First-principles data

Ba₂O₆SbSc in Fm3̄m was studied in r²SCAN, where its highest LO frequency of the IR-active modes equals 704 cm^-1. Within HSE06 with spin–orbit coupling, holes in Zr(AsO4)F in C2/m (remark: The holes are so heavy that they may hop rather than move in bands, which the calculation assumes) is found to have a maximum power factor per unit relaxation time (PF/τ) at room temperature of 14 ×10¹⁰ W/(m K² s), a maximum power factor per unit relaxation time (PF/τ) at 600 K of 17 ×10¹⁰ W/(m K² s) and a maximum power factor per unit relaxation time (PF/τ) at 900 K of 18 ×10¹⁰ W/(m K² s). Holes in the valence band of CdHg₂Te₃ in Cc was studied in r²SCAN with spin–orbit coupling (remark: The undoped crystal's own electrons and holes change the coefficient by 10 μV/K or more up to 10¹⁹ per cm³ at 300 K, up to 10¹⁹ at 600 K and up to 10²⁰ at 900 K, and the second set's often at heavier doping and lower temperature too. Those values, of which some even have their sign reversed, hang on the gap, and on giving electrons and holes the same relaxation time. r2SCAN can close a real gap. HSE06 gives these bands a gap of 0.18 eV), where its Seebeck coefficient (1e+18 cm⁻³ doping, 600 K) equals -50 μV K⁻¹, its Seebeck coefficient (1e+19 cm⁻³ doping, 600 K) equals 88 μV K⁻¹, its Seebeck coefficient (1e+20 cm⁻³ doping, 600 K) equals 155 μV K⁻¹ and its Seebeck coefficient (1e+21 cm⁻³ doping, 600 K) equals 53 μV K⁻¹. BiSb₃Te₆ in R3m was studied in r²SCAN with spin–orbit coupling (remark: The undoped crystal's own electrons and holes change the coefficient by 10 μV/K or more up to 10¹⁹ per cm³ at 300 K, up to 10¹⁹ at 600 K and up to 10²⁰ at 900 K, and the second set's often at heavier doping and lower temperature too. Those values hang on the gap, and on giving electrons and holes the same relaxation time. r2SCAN usually makes a gap too narrow. HSE06 gives these bands a gap of 0.12 eV), where its intrinsic thermopower at room temperature equals 157 μV K⁻¹, its intrinsic thermopower at 600 K equals 84 μV K⁻¹ and its intrinsic thermopower at 900 K equals 45 μV K⁻¹. Within r²SCAN, Li2SnF6 in P42/mnm (at 300 K) is found to have a phonon frequency below which 50% of the heat is carried of 66 cm^-1 and a phonon frequency below which 90% of the heat is carried of 214 cm^-1. Ti3P-type Nb3Si in P42/n (at 600 K) was studied in r²SCAN, where its percentage ratio of third-order to harmonic forces under classical thermal sampling equals 17, its percentage contribution of four-phonon processes to the scattering of heat-carrying phonons equals 4 and its off-diagonal contribution to lattice thermal conductivity in percent equals 7. Li2VF6 in P42/mnm (at 300 K) was studied in r²SCAN+U, where its a-axis phonon thermal conductivity κph equals 2.9 W/m·K, its κ_lat (b axis) equals 2.9 W/m·K and its c-axis phonon thermal conductivity kph equals 2.4 W/m·K. CuPt-ordered InAs₀.₅P₀.₅ (300 K) was studied in r²SCAN+rVV10, where its phonon frequency below which 50% of the heat is carried equals 37 cm^-1 and its phonon frequency below which 90% of the heat is carried equals 73 cm^-1. tetragonal hafnium(II) hydride was studied in r²SCAN, where its plasma energy ħω_p along a equals 4.1 eV and its c-axis plasma frequency equals 4.1 eV. Within r²SCAN, SnGeSi2 in I-42d is found to have a wavenumber of the most intense infrared band of 386 cm^-1, an IIR of the strongest band of 14.7 km/mol, a sum of infrared (IR) band intensities of 46.1 km/mol and a highest LO frequency of the IR-active modes of 394 cm^-1. Within r²SCAN, FePtSn₂Ta₂ in I4̄2d (300 K) is found to have a percentage ratio of third-order to harmonic forces under classical thermal sampling of 12, a percentage contribution of four-phonon processes to the scattering of heat-carrying phonons of 2 and an off-diagonal contribution to lattice thermal conductivity in percent of 2. Within r²SCAN, Rb2SnO2 in P212121 is found to have an RMS atomic displacement (O, a axis, 298 K) of 0.131 Å, an O rms displacement from equilibrium along b, ⟨u_b²⟩^(1/2), at 298 K of 0.126 Å and an rms displacement of O along c at 298 K of 0.155 Å. Within r²SCAN and HSE06, beta-cupric pyrophosphate is found to have a highest LO frequency of the IR-active modes of 1254 cm^-1. Al₂P₄Sr₃ in C2/c was studied in r²SCAN with spin–orbit coupling, where its σ/τ (undoped, best-conducting axis, 900 K) equals 0.00037 ×10¹⁸ per Ω m s, its intrinsic conductivity per relaxation time σ/τ at 900 K along the second most conductive axis equals 0.00017 ×10¹⁸ per Ω m s and its smallest eigenvalue of the σ/τ tensor at zero doping and 900 K equals 0.00011 ×10¹⁸ per Ω m s. NiAs-type scandium monotelluride was studied in PBEsol with spin–orbit coupling, where its λe-ph equals 0.37, its proportion of the total e-ph coupling strength λ carried by the three lowest-lying branches equals 46 %, its superconducting critical temperature Tc equals 0.11 K, its superconducting Tc from anisotropic theory equals 0.12 K, its Tc^McMillan equals 0.13 K and its Tc (Allen-Dynes) equals 0.14 K. Within r²SCAN, wurtzite-stannite copper cadmium germanium selenide is found to have an rms atomic displacement of copper per Cartesian direction at 0 K of 0.054 Å, an rms atomic displacement of cadmium per Cartesian direction at 0 K of 0.047 Å, an rms atomic displacement of germanium per Cartesian direction at 0 K of 0.042 Å and an rms atomic displacement of selenium per Cartesian direction at 0 K of 0.043 Å. NaMgSb in P4/nmm was studied in HSE06 with spin–orbit coupling, where its Seebeck tensor component Saa at 900 K without doping equals -72 μV K⁻¹ and its c-axis Seebeck coefficient αc (undoped, T = 900 K) equals -608 μV K⁻¹. In3AsS3 in Cm was studied in r²SCAN+rVV10, where its energy above hull (E_hull) equals 73 meV atom⁻¹, its cohesive energy Ec equals 3.47 eV per atom and its D_calc equals 4.47 g/cm³. ordered Cd₀.₅Zn₀.₅Te in P3m1 was studied in r²SCAN+rVV10, where its rms atomic displacement of cadmium per Cartesian direction at 0 K equals 0.048 Å, its rms atomic displacement of zinc per Cartesian direction at 0 K equals 0.052 Å and its rms atomic displacement of tellurium per Cartesian direction at 0 K equals 0.041 Å. Within r²SCAN+rVV10, monoclinic vanadium(IV) telluride in C2/m is found to have a minimum vanadium–tellurium bond distance d_min of 2.60 Å. Within r²SCAN, Ag₃AsO₄ (silver orthoarsenate) in R3c is found to have a highest LO frequency of the IR-active modes of 813 cm^-1. Within HSE06 with spin–orbit coupling, holes in the valence band of ordered Mg₀.₅Zn₀.₅Se in Pmn2₁ is found to have a Seebeck coefficient (1e+18 cm⁻³ doping, 300 K) of 527 μV K⁻¹, a Seebeck coefficient (1e+19 cm⁻³ doping, 300 K) of 332 μV K⁻¹, a Seebeck coefficient (1e+20 cm⁻³ doping, 300 K) of 159 μV K⁻¹ and a Seebeck coefficient (1e+21 cm⁻³ doping, 300 K) of 45 μV K⁻¹. Within r²SCAN with spin–orbit coupling, holes in the valence band of B₃LaMgO₇ in Cmme is found to have a Seebeck coefficient (1e+18 cm⁻³ doping, 600 K) of 846 μV K⁻¹, a Seebeck coefficient (1e+19 cm⁻³ doping, 600 K) of 648 μV K⁻¹, a Seebeck coefficient (1e+20 cm⁻³ doping, 600 K) of 450 μV K⁻¹ and a Seebeck coefficient (1e+21 cm⁻³ doping, 600 K) of 256 μV K⁻¹. FeNbO₈Sr₄ in Cmmm (300 K) was studied in r²SCAN+U, where its percentage ratio of third-order to harmonic forces under classical thermal sampling equals 14, its percentage contribution of four-phonon processes to the scattering of heat-carrying phonons equals 25 and its off-diagonal contribution to lattice thermal conductivity in percent equals 27. CaNbO₇Si₂ in C2 (600 K) was studied in r²SCAN, where its single-grain lattice thermal conductivity κl (a axis, 100 nm grain) equals 2.4 W/m·K, its κL along b in a single 100 nm grain equals 1.7 W/m·K and its lattice contribution to the thermal conductivity along c within one grain of size 100 nm equals 2.3 W/m·K. Electron transport in BiO₄Y in P2/c was studied in HSE06 with spin–orbit coupling, where its Seebeck coefficient (1e+18 cm⁻³ doping, 900 K) equals -531 μV K⁻¹, its Seebeck coefficient (1e+19 cm⁻³ doping, 900 K) equals -335 μV K⁻¹ and its Seebeck coefficient (1e+20 cm⁻³ doping, 900 K) equals -155 μV K⁻¹. anti-ReO3 cuprous nitride was studied in r²SCAN, where its frequency-pressure slope of the highest phonon mode equals 9.2 cm-1/GPa, its Grüneisen parameter of the highest-frequency mode equals 1.78, its minimum phonon Gruneisen parameter with a low-frequency cutoff of 50 cm-1 equals 0.0 and its K equals 129 GPa. Measurements on it find a bulk modulus of 114 GPa (powder, synchrotron X-ray diffraction in a diamond anvil cell). Within r²SCAN, AlTi4N3 in P63/mmc is found to have a plasma energy ħω_p along a of 1.6 eV and a c-axis plasma frequency of 1.7 eV. Within r²SCAN with spin–orbit coupling, electrons in BiSc3(BO3)4 in R32 is found to have a Seebeck coefficient (1e+18 cm⁻³ doping, 300 K) of -648 μV K⁻¹, a Seebeck coefficient (1e+19 cm⁻³ doping, 300 K) of -450 μV K⁻¹, a Seebeck coefficient (1e+20 cm⁻³ doping, 300 K) of -260 μV K⁻¹ and a Seebeck coefficient (1e+21 cm⁻³ doping, 300 K) of -109 μV K⁻¹. huntite-type lanthanum scandium borate was studied in r²SCAN, where its largest thickness-shear coupling k² equals 15.1 %, its max. e31,f (clamped film) equals 1.71 C m⁻² and its highest figure of merit for piezoelectric energy harvesting equals 23.7 GPa. Rb2CuBr3 in Pnma was studied in r²SCAN+rVV10, where its E_form equals -1.45 eV per atom. AgAsS₃Zn in Cc was studied in r²SCAN (remark: signs depend on the cell's orientation), where its nonlinear optical coefficient d33 equals -23.0 pm/V, its nonlinear optical coefficient d12 equals -22.7 pm/V, its nonlinear optical coefficient d11 equals 18.3 pm/V, its nonlinear optical coefficient d31 equals 7.98 pm/V, its nonlinear optical coefficient d13 equals 2.00 pm/V and its nonlinear optical coefficient d32 equals -0.81 pm/V.